Compound	Symmetry	Case	measured	Theory	Remark	Result
SiW2	P-31m	-	-	TM	-	V/N 17.5 A^3/atom
AsNi3Sr4	Pmm2	-	-	MACE-MPA-0 (machine-learned potential)	without LO-TO splitting	ω_max(Γ) 209 cm-1
Au5Mo	Cmmm	-	-	r2SCAN	not the ground state	magnetic moment 0.51 μB/atom
BeCaO2	I-42d	(001)-plane biaxial strain: +0.5%	-	HSE06	-	strain perpendicular to the (001) plane -0.759 %
Al2As5B4Sb	Cm	-	-	SevenNet-l3i5 (machine-learned potential)	-	polycrystalline shear modulus in the Voigt-Reuss-Hill approximation 40.23 GPa; E_Hill 102.8 GPa; VRH Poisson's ratio 0.277; empirically estimated Vickers hardness 6.075 GPa; isotropic aggregate V_P 5.235 km s⁻¹; S-wave velocity of the polycrystalline material 2.908 km s⁻¹
AlB4NP4	R3m	P = 5 GPa	-	SG4	-	calculated bandgap 0.00 eV
IrMoSi	P-62m	-	-	r2SCAN	-	formation energy per atom -0.49 eV/atom
hcp argon	-	-	-	r²SCAN+D3(BJ)	doubtful: two programs disagree under rVV10	V/N 37.1 A^3/atom
Co2Ga2Ir2NiZn	P4mm	-	-	rVV10	doubtful: it includes the strain energy of another functional's geometry	formation energy per atom -0.15 eV/atom
trimanganese carbide	Pnma	-	-	PBEsol	-	V/N 8.8 A^3/atom
MoSiV	Pnma	-	-	HLE17	-	average DOS within approximately ±0.4 eV of the Fermi level 0.885 states/eV per atom
BaCLa	P4/nmm	-	-	PBEsol	-	average DOS within approximately ±0.2 eV of the Fermi level 0.813 states/eV per atom
chalcopyrite copper aluminum diselenide	I-42d	(100)-plane biaxial strain: +1.5%	unstrained CuAlSe2 (I-42d): band gap = 2.7 eV	HSE06	-	calculated bandgap 2.25 eV
C14H16N2O6	P-1	at 2 GPa	C14H16N2O6 (P-1) at ambient pressure: volume = 9.51 Å³/atom (298 K, diffraction)	HSE06+D3(BJ)	-	V/N 7.9 A^3/atom
C6H4Br2O2S	Pc	-	-	r²SCAN+D3(BJ)-ATM	-	conduction-band effective mass 1.01 mₑ
AlCuGaTe4	P222	-	-	LDA	-	calculated bandgap 0.00 eV
Cd2STe	R3m	ordered R3m structure with 12% unlike-atom pairs	-	PBEsol	-	V/N 29.3 A^3/atom
Pb5Se4Te	P-6m2	-	-	GW (G0W0 from r²SCAN)	-	calculated bandgap 1.21 eV
rutile tin dioxide	P4_2/mnm	(100)-plane biaxial strain: -3%	-	r²SCAN+rVV10	-	orientationally averaged effective hole mass (harmonic average) 1.834 mₑ; strain energy 19.13 meV per atom; mean in-plane stress (negative in compression) -8.468 GPa
PrRbSe2	R-3m	P = 2 GPa	-	PBEsol	-	magnetic moment 0.50 μB/atom
Mo2Ga3Si	Fdd2	-	-	r2SCAN	-	average DOS within approximately ±0.4 eV of the Fermi level 0.355 states/eV per atom
AgGa4Ni	P4/mmm	uniaxial strain ∥ [001]: -3%	-	PBEsol+SOC	-	average DOS within approximately ±0.2 eV of the Fermi level 0.334 states/eV per atom
Nb4Ta3Mo2	P-3m1	at 4 GPa	-	r²SCAN+SOC	doubtful	average DOS within approximately ±0.2 eV of the Fermi level 0.975 states/eV per atom
AlAu2FeO4	R-3m	-	-	PET-OMat-S (machine-learned potential)	-	bulk modulus K 142 GPa